Computed values

When Ir$_{3}$Pd$_{5}$ (space group C2/c) is calculated with GGA-PBEsol, the formation energy per atom is 0.15 eV/atom. When ZrTiMoCo (space group P4mm) is calculated with PET-OMat-S (machine-learned potential), the lowest ω$_{opt}$(Γ) (< 0 if imaginary) is 101.7 1/cm. When SnIBr$_{2}$ (space group C2/m) ((001) in-plane biaxial strain of -1%) is calculated with HSE06+D3, the maximum first-shell Br–neighbour separation r$_{max}$ is 2.469 angstrom. We ran evGW0@r²SCAN on CH$_{2}$Br$_{2}$ (space group C2/c) and found that its calculated electronic band gap is 7.63 eV. We ran r²SCAN+D3(BJ) on Sn$_{2}$S$_{3}$Se (space group P-1) ((001) in-plane biaxial strain of -3.6%) and found that its volume is 22.8 A^3/atom. We ran GGA-PBEsol on YMn2Co2 (space group I4/mmm) (on the lattice of YTi2Co2) and found that its magnetization M is 1.22 μB per atom. When CeIrGa$_{3}$ (space group I4mm) is calculated with HSE (remark: doubtful: the cells may be in different spin or electronic states, so their differences needn't come from the stated change), the formation energy per atom is -0.71 eV/atom. We ran rev-vdW-DF2 on Ti4S5Te3 (space group P3m1) and found that its volume is 22.0 A^3/atom. We ran GGA-PBEsol on triiron boride (space group Pnma) ([001] axis strained uniaxially by +1.5%) and found that its a is 5.221 angstrom, its b is 6.492 angstrom, its c-axis lattice parameter is 4.385 angstrom, its D$_{calc}$ is 7.971 g/cm3, its mean NN distance is 2.046 angstrom and its shortest center-to-vertex distance in the B coordination polyhedron is 2.029 angstrom. In the lab, Fe3B (Pnma) shows a = 5.43, b = 6.66, c = 4.45 Å (polycrystal, X-ray and electron diffraction, on the paper's own axes). In the lab, unstrained Fe3B (tetragonal, I-4) shows a density of 7.3 g/cm³. When BeCdSi$_{2}$As$_{4}$ (space group I-4) is calculated with r²SCAN, the formation energy per atom is -0.21 eV/atom. We ran r²SCAN on TiNi$_{3}$Au$_{2}$ (space group Cmmm) (with the lattice vectors of TiPd$_{3}$Au$_{2}$) and found that its electronic DOS in a window of about ±0.2 eV centered on the Fermi energy is 0.601 states/eV per atom. We ran GLLB-SC on NaFeAlH$_{6}$ (space group P312) and found that its calculated lowest direct bandgap is 2.918 eV.